Simulation summary

- FeCoPdNi [P2/m, no. 10], (001) in-plane biaxial strain of +0.5%: DFT (PBEsol) net magnetization 1.37 μB per atom [experimental value: unstrained FeCoPdNi (alloy, Fm-3m): saturation moment per atom = 1.453 μB (50 K, isothermal magnetization)]
- LiNbO3-type MgTiO3, uniaxial strain ε = +2.25% along [1-100]: DFT (r2SCAN) (remark: doubtful) average electron effective mass 1.96 m0
- CoCu [P-3m1], at 15 GPa: MVS calculated band gap 0.00 eV
- HgMg2Te3 [Imm2, no. 44]: DFT (PBEsol) volume per atom 33.8 A^3/atom
- FeZn7 [Fm-3m, no. 225]: MACE-MPA-0 (machine-learned potential) volume per atom 14.0 A^3/atom
- Cs2HgSe2 [C2/m]: DFT (PBEsol) cell length a 15.89 Å, lattice constant b 5.614 Å, lattice constant c 4.719 Å, density 4.928 g/cm^3, mean distance to the closest neighbouring atom 2.925 Å, β angle of the conventional unit cell 92.04 degrees
- MnAu4Mg3 [I4/mmm, no. 139]: MACE-MPA-0 (machine-learned potential) elastic constant C44 50.12 GPa, Voigt-Reuss-Hill Poisson ratio ν_VRH 0.350, longitudinal acoustic velocity (polycrystalline average) 3.371 km/s, isotropic aggregate VS 1.619 km/s, Debye temperature from elastic wave velocities 208.3 K
- Al3SbAs2 [P-3m1, no. 164], P3m1 ordered phase, 17% dissimilar pairs: DFT (r2SCAN) density 4.884 g/cm^3, mean distance to the closest neighbouring atom 2.645 Å, cell length a 3.786 Å, lattice constant c 19.31 Å